According to r²SCAN+D3, tetragonal barium metatitanate (P4mm, no. 99) has an E_form of -3.5 eV/atom. Experiment gives it a formation enthalpy of -1659.8 kJ/mol (298 K). According to HSE06+D3, CsCl-type ScIr has a magnetization M of 0.0 Bohr magnetons per atom. At the HSEsol level, CdCl2-type nickelous iodide (R-3m, no. 166) shows a theoretical smallest direct gap of 2.36 eV. Experiment gives NiI2 (P-3m1) a band gap of 1.65 eV (film, 1 layer, 5 K, scanning tunnelling spectroscopy). At the vdW-DF3-opt2 level, perovskite KCuF3 (I4/mcm) shows an average volume per atom of 13 Å³/atom. Experimentally, it has a volume of 13.49 Å³/atom (diffraction). According to B3LYP, neighborite (sodium magnesium trifluoride) has an incompressibility of 73 GPa. Experiment gives it a bulk modulus of 81 GPa (orthorhombic perovskite, powder, XRD equation of state). At the BEEF-vdW level, Ca4Al6WO16 (I-43m) shows an average volume per atom of 16 Å³/atom. As measured, it has a volume of 14.85 Å³/atom (diffraction). At the MACE-MPA-0 (a learned potential that was trained on PBE), at its own relaxed structure and not DFT's level, rock-salt VN (Fm-3m) shows an average volume per atom of 8 Å³/atom. In experiments on it, the volume is 8.82 Å³/atom (293 K, diffraction). According to B3LYP, FeB-type YNi has an average volume per atom of 20 Å³/atom. Measurements on it find a volume of 20.34 Å³/atom (diffraction). At the r²SCANh level, BaCuSeF (P4/nmm) (on the r2SCAN structure) shows a theoretical smallest direct gap of 2.42 eV. In experiments on it, the band gap is 3.0 eV (298 K, bulk sample, undoped). According to r²SCAN+rVV10, sulvanite copper niobium selenide (P-43m, no. 215) has a theoretical electronic band gap of 1.5 eV. As measured, it has a band gap of 2.13 eV (optical). According to PBEsol, CePt (Cmcm) has an E_form of -1.0 eV/atom. In the lab, it shows a formation enthalpy of -207.6 kJ/mol (298 K, high temperature calorimetry). According to SCAN, alpha-sodium iridate has an E_form of -1.4 eV/atom. At the B3LYP level, tetrachlorotitanium (P21/c, no. 14) (remark: it relaxed far from the starting structure) shows an average volume per atom of 138 Å³/atom. In experiments on it, the volume is 29.62 Å³/atom (150 K, diffraction). According to r²SCANh, gahnite (zinc aluminate) (remark: without LO-TO splitting) has a maximum zone-center phonon frequency (no LO-TO splitting) of 793 1/cm. In experiments on ZnAl2O4 (Fd-3m), the highest zone-centre phonon is 758 cm⁻¹ (single crystal, Raman). According to r²SCAN+D3, ilmenite (iron titanium trioxide) has an isotropic shear modulus of 74.1 GPa, an E_iso of 199 GPa, an orientation-averaged Poisson's ratio of 0.339, an elastic tensor component C11 of 347 GPa, an elastic tensor component C12 of 166 GPa and an elastic tensor component C13 of 146 GPa. At the PBE level, NaCeP2Se6 (P21/c) shows a magnetization M of 0.1 Bohr magnetons per atom.